Computed values

Calculations on Ti4Ru5Al (P4/mmm) with r²SCAN yield a lattice constant a of 3.056 Å and a lattice parameter c of 15.21 Å. With r²SCAN, we obtain for a substitutional germanium impurity at the gallium site (Ge_{Ga}) in GaLaRh (P4/nmm, no. 129) (1 out of 8) a lattice constant a of 4.316 Å, a lattice parameter c of 7.226 Å, an average nearest-neighbor distance at the 4-coordinate dopant site of 2.534 Å and a relative variation of the volume per atom of -0.324 %. Calculations on Ba2GeO2Te2 (P2_1/m, no. 11) with PBEsol yield a lattice constant a of 7.081 Å, a unit-cell parameter b of 6.376 Å, a lattice parameter c of 8.173 Å, a density of 5.944 g/cm3, a mean NN distance of 2.287 Å and an angle β between the conventional lattice vectors a and c of 106.1 deg. Calculations on Hf4C2SbTe (P-6m2) with r²SCAN yield a lattice constant a of 3.478 Å and a lattice parameter c of 13.33 Å. With r²SCAN, we obtain for LaPSY (R3m, no. 160) a lattice constant a of 4.088 Å and a lattice parameter c of 20.17 Å. Calculations on I substituting for Cl (2-fold site) in CsSrCl3 (P4/mbm) (1 in 18) with HSE06 yield a lattice constant a of 7.890 Å, a lattice parameter c of 5.905 Å, an average nearest-neighbor distance at the 2-coordinate dopant site of 3.190 Å and a relative variation of the volume per atom of 1.929 %. Calculations on Hf3S5Se6TeTi3 (P31m, no. 157) (pair in the close arrangement) with r2SCAN+D3(BJ) yield a lattice constant a of 6.263 Å, a lattice parameter c of 24.24 Å and a shortest Te···Te pair distance d_min of 3.616 Å. Calculations on OTiZr (P3m1, no. 156) with r²SCAN yield a lattice constant a of 3.118 Å, a lattice parameter c of 5.038 Å, a density of 6.071 g/cm3, a mean NN distance of 2.213 Å and a mean bond length at the Ti site for 3-fold coordination of 2.166 Å. Calculations on Al6CuPt3 (P3m1, no. 156) with r²SCAN yield a lattice constant a of 4.205 Å and a lattice parameter c of 10.25 Å. With HSE06, we obtain for BaCaGeS4 (P2_1/m, no. 11) a lattice constant a of 6.683 Å, a unit-cell parameter b of 6.771 Å and a lattice parameter c of 8.377 Å. Calculations on Cs3F6Sc (Fm-3m, no. 225) with HSE06 yield a lattice constant a of 9.701 Å, a density of 4.057 g/cm3, a mean NN distance of 2.388 Å and a mean bond length at the Cs site for 6-fold coordination of 3.246 Å. With r²SCAN, we obtain for a substitutional cadmium impurity at the magnesium site (Cd_{Mg}) (next to 3 In, 3 Ir, 4 Mg and 1 Ni) in In2IrMg4Ni (P-6m2, no. 187) (1 out of 16) a lattice constant a of 4.552 Å, a lattice parameter c of 8.414 Å, an average nearest-neighbor distance at the 11-coordinate dopant site of 2.931 Å and a relative variation of the volume per atom of -0.065 %. Experiment gives CuS (covellite, P63/mmc) a density of 4.8 g/cm³. Experiment gives CuS (zincblende, F-43m) a = 5.387 Å (film, electron diffraction). Calculations on CuS (F-43m, no. 216) with PBEsol yield a lattice constant a of 5.129 Å, a density of 4.707 g/cm3, a mean NN distance of 2.221 Å and a mean bond length at the Cu site for 4-fold coordination of 2.221 Å. With PBEsol, we obtain for Fe9MnPt2 (P4/mmm, no. 123) (remark: doubtful) a lattice constant a of 3.577 Å and a lattice parameter c of 10.83 Å. Calculations on a substitutional manganese impurity at the molybdenum site (Mn_{Mo}) in MoNb3 (Fm-3m, no. 225) (1 out of 8) with r²SCAN yield a lattice constant a of 6.492 Å, an average nearest-neighbor distance at the 8-coordinate dopant site of 2.769 Å and a relative variation of the volume per atom of -0.871 %. With r²SCAN, we obtain for Ca5Sr3 (Cmmm, no. 65) a lattice constant a of 11.54 Å, a unit-cell parameter b of 11.58 Å and a lattice parameter c of 5.731 Å. With r2SCAN+D3(BJ), we obtain for a substitutional sulfur impurity at the bromine site (S_{Br}) (next to 3 Mo) in As2Br2MoW (P3m1, no. 156) (1 out of 8) a lattice constant a of 3.285 Å, a lattice parameter c of 12.99 Å, an average nearest-neighbor distance at the 3-coordinate dopant site of 2.374 Å and a relative variation of the volume per atom of -1.045 %. Calculations on a substitutional gold impurity at the silicon site (Au_{Si}) in chalcopyrite As2MgSi (6.25% Au-doped) with r²SCAN yield a lattice constant a of 5.951 Å, a lattice parameter c of 10.61 Å, an average nearest-neighbor distance at the 4-coordinate dopant site of 2.507 Å and a relative variation of the volume per atom of 0.431 %. With r²SCAN, we obtain for a substitutional boron impurity at the mercury site (B_{Hg}) in zinc-blende HgTe (1 out of 16) a lattice constant a of 6.510 Å, an average nearest-neighbor distance at the 4-coordinate dopant site of 2.342 Å and a relative variation of the volume per atom of -2.913 %. With HSE06, we obtain for Rb2TiCl4Br2 (I4/mmm) a lattice constant a of 7.317 Å, a lattice parameter c of 10.42 Å, a density of 3.099 g/cm3, a mean NN distance of 2.670 Å and a minimum nearest-neighbour distance of 2.332 Å. Calculations on a substitutional lithium impurity at the silver site (Li_{Ag}) in AgLaYZn (F-43m, no. 216) (1 out of 8) with r²SCAN yield a lattice constant a of 7.411 Å, an average nearest-neighbor distance at the 8-coordinate dopant site of 3.241 Å and a relative variation of the volume per atom of 0.138 %. Calculations on GaAlSb2 (C222) with r²SCAN yield a lattice constant a of 6.156 Å, a unit-cell parameter b of 18.47 Å and a lattice parameter c of 6.157 Å. As measured, Ni3Ga7 (Im-3m) has a = 8.428 Å (single crystal, single-crystal X-ray diffraction). Calculations on Ni3Ga7 (Im-3m) with r²SCAN yield a lattice constant a of 8.364 Å. With r²SCAN, we obtain for Cu6HfZr (Pmm2, no. 25) a lattice constant a of 4.409 Å, a unit-cell parameter b of 5.641 Å and a lattice parameter c of 4.514 Å. Calculations on V substituting for Mo in Ti2MoPd (P4/mmm) (1 in 8) with r²SCAN yield a lattice constant a of 3.158 Å, a lattice parameter c of 6.244 Å, an average nearest-neighbor distance at the 8-coordinate dopant site of 2.688 Å and a relative variation of the volume per atom of -0.351 %. With HSE06, we obtain for GaIn3S4 (Pm, no. 6) a lattice constant a of 5.032 Å, a unit-cell parameter b of 3.872 Å and a lattice parameter c of 10.27 Å. Experiment gives Zn3Ta2O8 (C2/c) a = 9.499, b = 8.411, c = 8.881 Å (single crystal, single-crystal X-ray diffraction, on the paper's own axes). With r²SCAN, we obtain for Zn3Ta2O8 (C2/c) a lattice constant a of 8.865 Å, a unit-cell parameter b of 8.411 Å, a lattice parameter c of 9.505 Å and an angle β between the conventional lattice vectors a and c of 116.1 deg. With r²SCAN, we obtain for AlAs6In6Sb (R3m, no. 160) a lattice constant a of 4.320 Å and a lattice parameter c of 74.32 Å. Calculations on a substitutional erbium impurity at the magnesium site (Er_{Mg}) in Al2MgO4 spinel (1 out of 8) with PBEsol yield a lattice constant a of 8.163 Å, an average nearest-neighbor distance at the 4-coordinate dopant site of 2.110 Å and a relative variation of the volume per atom of 2.116 %. With r²SCAN, we obtain for a substitutional platinum impurity at the niobium site (Pt_{Nb}) (site 1 of 2) in BiNbO4 (P-1, no. 2) (1 out of 4) a lattice constant a of 5.536 Å, a unit-cell parameter b of 7.653 Å, a lattice parameter c of 7.745 Å, an average nearest-neighbor distance at the 6-coordinate dopant site of 1.982 Å and a relative variation of the volume per atom of -2.881 %. Calculations on MgZn3O4 (Cc) with r²SCAN yield a lattice constant a of 6.483 Å, a unit-cell parameter b of 11.23 Å and a lattice parameter c of 6.110 Å. With r²SCAN, we obtain for a substitutional fluorine impurity at the oxygen site (F_{O}) (site 1 of 3) in CsNbO8P2 (C2/m, no. 12) (1 out of 24) a lattice constant a of 8.779 Å, a unit-cell parameter b of 5.293 Å, a lattice parameter c of 8.837 Å, a d_avg (doped site to nearest atom) of 1.641 Å and a relative variation of the volume per atom of 0.773 %.